[PBEsol] rhombohedral HgZn5S4Te2 (R3) (remark: without LO-TO splitting): highest zone-center phonon frequency = 316 cm⁻¹
[r2SCAN+D3(BJ)] orthorhombic MoW2N6 (C222), at 1.5 GPa (remark: without LO-TO splitting): highest zone-center phonon frequency = 1213 cm⁻¹
[PBEsol] tetragonal LaIr5Al2 (I4/mmm), on the lattice of LaPt5Al2 (remark: without LO-TO splitting): highest zone-center phonon frequency = 339 cm⁻¹
[optB86b-vdW] CdSe (Fm-3m), -1% biaxial strain in the (001) plane (remark: without LO-TO splitting): highest zone-center phonon frequency = 112 cm⁻¹ [measured: unstrained CdSe (wurtzite, P63mc): zone-centre TO phonon 172 cm⁻¹ (single crystal, E1)]
[r2SCAN] hexagonal BaCaS2 (P6_3/mmc) (remark: without LO-TO splitting): highest zone-center phonon frequency = 311 cm⁻¹
[r2SCAN] orthorhombic TaNbMn (Imma), on the lattice of TaVMn (remark: without LO-TO splitting): highest zone-center phonon frequency = 444 cm⁻¹
[r2SCAN] zinc-blende cadmium sulfide (F-43m), +4.5% shear strain between [001] and [110] (remark: without LO-TO splitting): highest zone-center phonon frequency = 228 cm⁻¹ [measured: CdS (F-43m): highest zone-centre phonon 246 cm⁻¹ (film, 4.1 nm, 100 K, in situ resonant Raman)]
[HSE06] tetragonal Cu2CaGeTe4 (I-42m), -0.8% biaxial strain in the (100) plane (remark: without LO-TO splitting): highest zone-center phonon frequency = 238 cm⁻¹
[MACE-MPA-0+D3(BJ) (machine-learned potential)] trigonal CsPbGaCl6 (P312) (remark: without LO-TO splitting): highest zone-center phonon frequency = 274 cm⁻¹
[r2SCAN] Ag2CdPbS2Se2 (Fmm2), +2.4% shear strain between [100] and [010] (remark: without LO-TO splitting): highest zone-center phonon frequency = 267 cm⁻¹
[r2SCAN+D3(BJ)] tetragonal Cs2SeI4 (I4/mmm), +1.2% biaxial strain in the (001) plane (remark: without LO-TO splitting): highest zone-center phonon frequency = 137 cm⁻¹
[r2SCAN] tetragonal Ga2AlSb3 (I-4m2) (remark: without LO-TO splitting): highest zone-center phonon frequency = 334 cm⁻¹